CsCl-type FeV by LDA → volume 11 Å³/atom; vs observed: volume 12.32 Å³/atom (diffraction)
PbAl3Pd4 (#146) by PET-MAD-S 1.6 (machine-learned potential) → volume 16 Å³/atom
Zr2BiLiO6 (#123) by AM05 → mean electron effective mass 0.45 m_e
ordered WSe0.5Te1.5 (#156) by LAK (remark: doubtful: it includes the strain energy of another functional's geometry) → formation energy 0.0 eV/atom